Computed values

Formula; Space group; Case; Theory; Remark; Result; experiment
Ge3O8Si; C2, #5; +2% biaxial strain in (001), no Poisson relaxation; DFT-LDA; -; "directionally averaged hole effective mass (harmonic mean) 2.564 m_0; E_strain 0.751 meV per atom; average in-plane normal stress (+ tensile, − compressive) 0.807 GPa"; -
K6ZnSe4; P63mc; -; DFT (PBE); -; directionally averaged hole effective mass (harmonic mean) 1.061 m_0; -
B2NP; R3m, #160; -2.4% (0001) biaxial strain; GFN1-xTB (tight binding); -; min. optical phonon freq. at Γ (imag. as negative) 280.3 cm^-1; -
AlIn5P6; P3m1, #156; -; PBEsol+D3(BJ); -; min. optical phonon freq. at Γ (imag. as negative) 33.89 cm^-1; -
S5TaV; Pm, #6; -; PET-OMAD-S (machine-learned potential); without LO-TO splitting; highest phonon wavenumber at q = 0 (without LO–TO splitting) 424 cm^-1; -
MoS4Ti; -; 2D sheet; r2SCAN meta-GGA; doubtful: it includes the strain energy of another functional's geometry; ΔEf -1.08 eV per atom; -
Mo2S3Se5W2; P3m1, #156; -0.75% (0001) biaxial strain; GFN1-xTB (tight binding); -; average electron effective mass 1.02 m_0; -
CoF5Hg; P21/c, #14; -; PBE+U; -; maximum site-projected spin moment 3.230 Bohr magnetons; -
rock-salt TeZn; Fm-3m, #225; -; PET-MAD-S 1.6 (machine-learned potential); -; Debye temperature ΘD from the average sound velocity 249.3 K; TeZn (F-43m): Debye temperature 230 K (calorimetric, low-temperature heat capacity)
AuAlAsI; R3m; +0.8% biaxial strain in the (0001) plane; DFT (PBE); -; "E_strain 0.896 meV per atom; average in-plane normal stress (+ tensile, − compressive) 0.637 GPa"; -
AsI4Li; C2/m, #12; -; PBEsol+D3; without LO-TO splitting; highest phonon wavenumber at q = 0 (without LO–TO splitting) 284 cm^-1; -
matlockite ClFPb; -; -3% (100) biaxial strain; HSE06@PBE; -; calculated min. direct gap 4.532 eV; unstrained ClFPb (P4/nmm): optical gap 4.59 eV (single crystal, transmission edge)
SiSBr2; C2/m; -; rVV10; -; mean radius of the first coordination shell around the sulfur site 2.084 Å; -
NaRbS; P4/nmm, #129; -; DFT (PBEsol); -; "unit-cell parameter a 4.649 Å; unit-cell edge length c 7.548 Å; mass density 2.860 g cm⁻³; average distance from each atom to its closest neighbor 2.978 Å"; a = 4.696, c = 7.559 Å (PbFCl type)
FeH6K2Li; P4/mmm, #123; -; PET-OMat-S (machine-learned potential); -; ΔEf -0.03 eV per atom; -
O4ScTa; P-4m2, #115; at 2.5 GPa; DFT (PBE); -; calculated min. direct gap 3.173 eV; -